Calculated properties

A neutral F vacancy (site 1 of 3) in InBF4 (Pnma) (24-atom cell) was studied in r2SCAN, where its average nearest-neighbor outward relaxation at the defect site equals 0.001 Å and its maximum host-atom displacement equals 0.747 Å. Within PBE+D3(BJ), a sheet of 2H-WSSe (4 layers) is found to have a mean distance to the closest neighbouring atom of 2.453 Å, a vertical distance between the top and bottom atoms of 21.98 Å and a mean layer spacing of 6.238 Å. Within HSE06, a sheet of Sn2GeS2Se3Te (remark: doubtful: this k-mesh is coarse for a metal) is found to have a workfunction of 5.39 eV. Within PBE, a rhombohedral InBP<sub>2</sub>(11-20) slab (R3m) (3.6 Å film) (remark: doubtful: it includes the strain energy of another functional's geometry) is found to have a surface energy γ of 0.08 J m⁻². When BN (cubic, F-43m) is measured, the electron affinity is -0.3 eV. Within LDA, a sheet of hexagonal BN (P-6m2) (1 layer) is found to have a CBM depth below vacuum of 1.65 eV. A sheet of rhombohedral ordered In<sub>0.5</sub>Ga<sub>0.5</sub>Se<sub>0.5</sub>Te<sub>0.5</sub> (R3m) (2 layers) was studied in HSE06@PBE, where its calculated band-gap energy equals 0.82 eV. A sheet of orthorhombic ordered Sn<sub>0.5</sub>Ge<sub>0.5</sub>Se (Pmc2<sub>1</sub>) (1 layer) was studied in PBE (remark: doubtful), where its ionization potential (IP) equals 4.34 eV. a zinc blende BAs(110) slab (20.4 Å film) was studied in PBE+D3(BJ), where its CBM depth below vacuum equals 4.55 eV. monoclinic ordered Cd<sub>0.25</sub>Zn<sub>0.75</sub>Se<sub>0.5</sub>Te<sub>0.5</sub> (Pm) was studied in r2SCAN, where its length of lattice vector a equals 5.968 Å, its lattice parameter b equals 4.226 Å and its lattice parameter c equals 8.551 Å. Within PBEsol, monoclinic Si<sub>3</sub>SnGe<sub>2</sub> (Cm) is found to have an excess enthalpy over a mechanical mixture of Cm SiGe and Cm SiSn of 24.69 meV per atom. Within r2SCAN, a neutral Ta vacancy in rock-salt TaC (Fm-3m) (32-atom cell) is found to have an average nearest-neighbor outward relaxation at the defect site of 0.019 Å and a maximum host-atom displacement of 0.067 Å. Within HSE06, a neutral Zn-on-In antisite in spinel ZnIn2O4 (Fd-3m) (28-atom cell) is found to have a calculated widest gap in the density of states around E<sub>F</sub> of 2.096 eV, a calculated gap between the highest occupied and lowest unoccupied levels of 0.000 eV, a net spin magnetisation per cell of 1 Bohr magnetons and a maximum site-projected spin moment of 0.156 Bohr magnetons. a Cu3Au-type PtNi<sub>3</sub>(111) slab (8.4 Å film) was studied in PBE, where its workfunction equals 5.17 eV. Within vdW-DF-cx, Sb incorporated on the Sn sublattice in trigonal TiSn<sub>2</sub>S<sub>6</sub> (P-3m1) (1 in 8) (remark: doubtful: it includes the strain energy of another functional's geometry) is found to have a ΔE<sub>sub</sub> of 1.00 eV. Within PBE, monoclinic ordered Zn<sub>3</sub>Al<sub>1.5</sub>Ga<sub>0.5</sub>O<sub>6</sub> (Pm) is found to have a reciprocal of the direction-averaged inverse hole effective mass of 1.179 m_e and an excess enthalpy over a mechanical mixture of R3m Zn<sub>3</sub>Ga<sub>2</sub>O<sub>6</sub> and R3m Zn<sub>3</sub>Al<sub>2</sub>O<sub>6</sub> of 14.65 meV per atom. Au incorporated on the Ag sublattice in trigonal LaAgZnAs<sub>2</sub> (P3m1) (1 in 6) was studied in PBEsol, where its ΔE<sub>sub</sub> equals -0.03 eV. Within PBEsol, an orthorhombic AgInSn(010) slab (Amm2) (6.9 Å film) is found to have a workfunction of 4.16 eV. Within RPBE, a rhombohedral InCu<sub>3</sub>O<sub>2</sub>(0001) slab (R-3m) (9.7 Å film) is found to have a calculated band-gap energy of 0.00 eV. Within Stillinger-Weber (force field), Cd5HgS3TeSe2 (Pm) is found to have a transverse sound velocity v<sub>t</sub> of the polycrystalline aggregate of 2.280 km s⁻¹ and a Debye temperature derived from elastic moduli of 251.2 K. an orthorhombic SrZrO<sub>3</sub>(001) slab (Pnma) (5.8 Å film) was studied in PBE (remark: doubtful: it includes the strain energy of another functional's geometry), where its surface energy γ equals 1.10 J m⁻². Experiment gives bulk SnTe (NaCl type, Fm-3m) a band gap of 0.3 eV. a rock salt SnTe(001) slab (Fm-3m) (6.3 Å film) was studied in PBEsol, where its calculated band-gap energy equals 0.47 eV. a rhombohedral Li<sub>3</sub>Ga<sub>2</sub>(10-11) slab (R-3m) (10.9 Å film) was studied in r2SCAN+D3(BJ) (remark: doubtful: it includes the strain energy of another functional's geometry), where its surface energy γ equals 0.98 J m⁻². The (110) surface of NbRh (P4/mmm) (4.0 Å film) was studied in PBEsol, where its workfunction equals 4.28 eV. Cl substituting for O (4-fold site) in M'-YTaO4 (P2/c) (1 in 16) was studied in PBE+rVV10L, where its net spin magnetisation per cell equals 1 Bohr magnetons and its maximum site-projected spin moment equals 0.445 Bohr magnetons. In the lab, NaMnO2 (C2/m) shows an ordered moment of 2.92 μB (for Mn). monoclinic NaMnO<sub>2</sub> (P2/c) was studied in HSE06, where its calculated widest gap in the density of states around E<sub>F</sub> equals 3.710 eV, its calculated gap between the highest occupied and lowest unoccupied levels equals 3.710 eV and its maximum site-projected spin moment equals 3.723 Bohr magnetons. Within PBEsol, HfTa7C5 (R3m) is found to have a heat of formation of -0.66 eV/atom. Zn incorporated on the Al sublattice in rhombohedral In<sub>3</sub>BiAlSb<sub>3</sub> (R3m) (1 in 4) was studied in LDA (remark: doubtful: it includes the strain energy of another functional's geometry), where its ΔE<sub>sub</sub> equals 0.67 eV. Within PBE, a trigonal ordered InP<sub>0.5</sub>Sb<sub>0.5</sub>(11-20) slab (P3m1) (8.9 Å film) is found to have a surface energy γ of 0.29 J m⁻². Within PBEsol0, β-Y<sub>2</sub>Si<sub>2</sub>O<sub>7</sub> (C2/m) is found to have a calculated widest gap in the density of states around E<sub>F</sub> of 7.134 eV and a calculated gap between the highest occupied and lowest unoccupied levels of 7.134 eV. an O3-NaCoO<sub>2</sub>(11-20) slab (R-3m) (7.3 Å film) was studied in PBE, where its mean distance to the closest neighbouring atom equals 1.996 Å, its film thickness (nucleus to nucleus) equals 6.522 Å and its shortest interatomic contact equals 1.842 Å. Within PBEsol, F incorporated on the O sublattice (site 1 of 3) in monoclinic Te<sub>2</sub>GeO<sub>6</sub> (P2<sub>1</sub>/c) (8.33% F) (remark: doubtful) is found to have a maximum site-projected spin moment of 0.120 Bohr magnetons. Within PBE+D3(BJ), a sheet of BiSb3Se2Te4 (Cm) (1 layer) is found to have an ionization potential (IP) of 5.01 eV.